DFT results

- HfZrS$_3$Se (space group P3m1), (0001) plane strained biaxially by +3.6%: optB88-vdW total energy per atom referenced to zero strain 27.58 meV per atom, average in-plane stress (σ$_{xx}$ + σ$_{yy}$)/2 (tensile > 0) 5.014 GPa
- Ta$_3$SbO$_{10}$ (space group Pmm2), ε_[001] = +1.2%, uniaxial: optB88-vdW m$_h$* (harmonic average over directions) 2.123 m_e
- GeBi$_2$I$_2$ (space group R$\bar{3}$m), (0001) plane strained biaxially by +2.4%: PBE+D3(BJ) theoretical bandgap 0.0 eV
- Tl$_3$SbTe$_3$ (space group R3m), strained +4.5% in shear between [1$\bar{1}$00] and [0001]: PW91 conduction-band effective mass 0.20 m_e
- VNiGeSi (space group Pmn21): LAK electronic DOS in a window of about ±0.2 eV centered on the Fermi energy 0.302 states/eV per atom, spin polarisation of the electronic states near the Fermi level -34.35 %, largest atomic spin magnetic moment 0.994 μB
- BiGaS$_3$ (space group R3c), at the lattice parameters of BiInS$_3$: GGA-PBEsol (remark: doubtful) direction-averaged optical dielectric constant 12.30, long-wavelength index of refraction (isotropic average) 3.507
- SrTiO3 (space group P4mm): GGA-PBE volume 12 Å3/atom [experiment: SrTiO3 (Pm-3m): volume 11.91 Å³/atom (diffraction)]
- ScAlN$_2$ (space group P4/mmm), ε_[100] = -1%, uniaxial: GGA-PBEsol cell length c 4.324 Å, density 4.207 g/cc, mean NN distance 2.136 Å, minimum first-shell distance around Al 2.136 Å, maximum first-shell Al–neighbour separation r$_{max}$ 2.162 Å, average lateral strain 0.182 %
- IrCo$_2$NiGe$_4$ (space group P4/mmm): GGA-PBEsol density 10.82 g/cc, mean NN distance 2.515 Å, a-axis length 2.918 Å, cell length c 11.88 Å, mean distance d$_{avg}$ of the 14 nearest atoms from the Ge site 2.712 Å
- CdSiN$_2$ (space group R3m), (0001) plane strained biaxially by +1%: GGA-PBEsol (remark: without LO-TO splitting) ω$_{max}$(Γ) 1053 1/cm
- PtAl3 (space group P4/mmm): GGA-PBE volume 16 Å3/atom
- TlF, sheet: r2SCAN meta-GGA a-axis length 5.209 Å, lattice parameter b 5.209 Å, mean NN distance 2.427 Å, separation of the outermost nuclei along the surface normal 3.185 Å
- RuAsN (space group Pmn2$_1$): PET-OMat-S (machine-learned potential) bulk elastic modulus 207 GPa
- Ge$_5$Si$_3$ (space group P3m1), ε_[0001] = -2.4%, uniaxial: GFN1-xTB (tight binding) (remark: without LO-TO splitting) ω$_{max}$(Γ) 433 1/cm
- Cd$_2$SeTe (space group P3m1): HSE06 hybrid DFT theoretical bandgap 0.7 eV
- WReO$_6$ (space group P4/mmm), (001) plane strained biaxially by -2.4%: GGA-PBE electronic DOS in a window of about ±0.2 eV centered on the Fermi energy 0.164 states/eV per atom, total energy per atom referenced to zero strain 35.44 meV per atom, average in-plane stress (σ$_{xx}$ + σ$_{yy}$)/2 (tensile > 0) -18.10 GPa
- PbSc$_2$Te$_4$ (space group R$\bar{3}$m): DFT-LDA E$_f$ -1.0 eV/atom
- Pb$_3$S$_2$Se (space group I4/mmm): GGA-PBEsol (remark: without LO-TO splitting) ω$_{max}$(Γ) 185 1/cm
- montroydite (HgO) (space group Pnma), +2.25% shear strain between [001] and [100]: MACE-MPA-0+D3(BJ) (machine-learned potential) total energy per atom referenced to zero strain 0.221 meV per atom, shear stress 0.187 GPa
- W$_2$TeO$_9$ (space group Cmmm), pressure: 5 GPa: GGA-PBE maximum first-shell O–neighbour separation r$_{max}$ 1.911 Å, (V − V$_0$)/V$_0$ -2.837 %
- Mg$_4$GeSiO$_8$ (space group P3m1), ε_[0001] = -0.8%, uniaxial: GLLB-SC m$_h$* (harmonic average over directions) 5.247 m_e
- Ga$_2$AlAs$_2$Bi (space group I$\bar{4}$m2): GGA-PBE lowest zone-center optical phonon frequency (negative if imaginary) 42.75 1/cm
- Mg3ZnS3Se (space group Pmm2), -1% biaxial strain in the (001) plane: WC volume 23 Å3/atom
- Pb$_3$CdSe$_4$ (space group C2/m), under biaxial strain of +3% in the (100) plane, other dimensions fixed: PBE0@PBE theoretical bandgap 1.9 eV